Q: What does DFT (r2SCAN) give for ZnV2O4 [I41/amd] (+3% biaxial strain in the (100) plane, other dimensions held)?
A: The DOS near E_F (about ±0.4 eV) is 0.430 states/eV per atom and the largest single-site spin moment (m_max) is 1.778 Bohr magnetons.
When unstrained ZnV2O4 (I41/amd) is measured, the ordered moment is 0.65 μB (for V, 1.8 K, neutron powder diffraction).

Q: What does evGW0@r²SCAN give for Ti3Pt4Bi4 [#121] ((100) biaxial strain, ε = +2%)?
A: The calculated smallest direct gap is 1.083 eV.

Q: What does DFT-LDA give for Cs2PbF6 [#225]?
A: The calculated smallest direct gap is 3.964 eV.

Q: What does HSE06+BSE give for C6H4F8N2O6 [#2] (uniaxial strain ε = -1% along [100])?
A: The E_B of the lowest-lying direct exciton is 5.292 eV and the optical gap (lowest bright exciton) is 3.864 eV.